DFT results

| Formula | Space group | Case | Functional | Remark | Result | measured |
|---|---|---|---|---|---|---|
| RuPtO4 | Cmmm | at 6 GPa | HSE12s+SOC | doubtful | calculated band-gap energy 1.1 eV | - |
| Zn2GeO4 | Imma | - | SevenNet-l3i5+D3(BJ) (machine-learned potential) | without LO-TO splitting | highest-frequency Γ mode without LO–TO splitting 660 cm-1 | Zn2GeO4 (R-3): highest zone-centre phonon = 802 cm⁻¹ (micro-Raman) |
| BaSnS3 | #12 | - | rev-vdW-DF2 | - | calculated direct band gap 0.545 eV | - |
| Sn2SiS2Se4 | #156 | - | r2SCAN+D3(BJ) | - | wavenumber of the lowest-lying optical phonon at the Brillouin zone centre (negative if imaginary) 19.05 cm-1 | - |
| HgP2 | P-3m1 | - | DFT-LDA | doubtful: it relaxed to a cell whose proportions differ from the given one's by over 8% | elastic modulus C13 23.63 GPa; elastic modulus C33 24.10 GPa; elastic modulus C44 1.99 GPa; Poisson's ratio (Hill) 0.344 | - |
| SrTe | #194 | at 1.5 GPa | DFT (PBEsol) | - | calculated direct band gap 1.827 eV | SrTe (Fm-3m) at ambient pressure: smallest direct gap = 3.6 eV (optical spectroscopy) |
| Ag2CdTiTe4 | #121 | - | DFT (r2SCAN) | - | harmonic average of the effective mass of holes over crystal directions 0.700 m₀ | - |
| Pb5S4Te | R-3m | -2% biaxial strain in the (11-20) plane | DFT (r2SCAN) | - | ΔE vs. the undeformed cell 7.364 meV per atom; mean biaxial stress (tension positive) -2.160 GPa | - |
| BaCaH2N2 | I41md | - | DFT (r2SCAN) | - | ρ 3.906 g cm⁻³; average nearest-neighbour interatomic distance 1.488 angstrom; a 5.390 angstrom; cell parameter along the c axis 12.14 angstrom; average distance from Ba to its 10 nearest neighbors 2.751 angstrom; average distance from Ca to its 10 nearest neighbors 2.664 angstrom | - |
| Mg2SiO4 | #227 | +3% uniaxial strain along [111] | HSE06+BSE | - | refractive index at 589 nm including excitonic effects 1.749 | unstrained Mg2SiO4 (forsterite): refractive index = 1.67 (at 589 nm, single value for birefringent crystal) |
| MgZn2S3 | #119 | +2.25% shear strain between [001] and [110] | DFT (PBEsol) | - | ΔE vs. the undeformed cell 1.139 meV per atom; τ 0.799 GPa | - |
| CaSc2Cu3 | P4/mmm | - | hybrid DFT (HSE06) | - | calculated band-gap energy 0.0 eV | - |
| In2Al4P3As3 | #156 | - | MACE-MPA-0 (machine-learned potential) | - | G_VRH 31.10 GPa; aggregate Young's modulus Y (VRH) 81.97 GPa; elastic modulus C11 130.2 GPa; elastic modulus C12 56.11 GPa; elastic modulus C13 42.31 GPa; elastic modulus C33 133.7 GPa | - |
| In3GaN4 | #166 | - | DFT (PBEsol) | - | formation energy per atom 0.1 eV/atom | - |
| NaCdPO4 | #82 | - | WC | - | formation energy per atom -2.0 eV/atom | - |
| LaBr2I | #63 | - | DFT (r2SCAN) | - | incompressibility 16 GPa | - |
| AlBN2 | #31 | -1.5% biaxial strain in the (001) plane | HSE06+BSE | - | binding energy Eb of the lowest-energy direct exciton 0.383 eV; refractive index at 589 nm including excitonic effects 2.186 | - |
| BaCdOSe | P63mc | +1.5% biaxial strain in the (0001) plane | r2SCAN+D4 | - | ΔE vs. the undeformed cell 3.354 meV per atom; mean biaxial stress (tension positive) 1.415 GPa | - |
| Hf4Se7S | Cm | - | DD-r2SCANH+SOC | - | calculated direct band gap 1.147 eV | - |
| HfZrLiAg | #99 | - | DFT (r2SCAN) | - | ρ 8.028 g cm⁻³; average nearest-neighbour interatomic distance 2.865 angstrom; a 3.129 angstrom; cell parameter along the c axis 8.125 angstrom; mean bond length between the Li site and its 14 nearest neighbours 3.161 angstrom | - |
| CaSn2Se3 | #71 | - | DFT (PBEsol) | doubtful | mean electronic dielectric constant ε∞ 19.62; static refractive index n(0) averaged over directions 4.430 | - |
| K2InScS4 | #164 | - | hybrid DFT (HSE06) | - | incompressibility 51 GPa | - |
| Y2ZnCo3 | #166 | - | DFT (r2SCAN) | doubtful: it relaxed to a cell whose proportions differ from the given one's by over 8% | formation energy per atom -0.2 eV/atom | - |
| MgCuPdAu | Pmmm | - | DFT (PBEsol) | - | wavenumber of the lowest-lying optical phonon at the Brillouin zone centre (negative if imaginary) 115.5 cm-1; total EPC strength λ 0.106; conduction-electron mean free path at 300 K 39.04 nm | - |
| RbLi5Bi2 | P3m1 | - | SG4 | - | average volume per atom 27 Å^3/atom | - |
| Ti4CuGaC2 | #187 | - | hybrid DFT (HSE06) | - | electronic DOS in a window of about ±0.2 eV centered on the Fermi energy 0.547 states/eV per atom | - |
| GaBAs2 | #115 | at 9 GPa | DFT (PBEsol) | - | average volume per atom 16 Å^3/atom | - |
| A15 V3Ga | - | +3.6% shear strain between [110] and [001] | hybrid DFT (HSE06) | doubtful: the cell isn't fully relaxed | electronic DOS in a window of about ±0.2 eV centered on the Fermi energy 1.094 states/eV per atom; ΔE vs. the undeformed cell -2.702 meV per atom; τ -1.795 GPa | - |
| LaAl2Sb | P4/mmm | on the lattice of LaSn2Sb | vdW-DF-C09 | - | electronic DOS in a window of about ±0.2 eV centered on the Fermi energy 0.607 states/eV per atom; average Fermi velocity 6.660 10⁵ m/s | - |
| Ge2CN4 | Aea2 | - | optB88-vdW | - | average volume per atom 15 Å^3/atom | - |
| LaFeSi3 | #42 | - | DFT (PBEsol) | - | Γ-point frequency of the computational cell's topmost phonon branch 395.5 cm-1 | - |
| BiSeBr | #160 | - | SOGGA | doubtful: it includes the strain energy of another functional's geometry | formation energy per atom -0.6 eV/atom | - |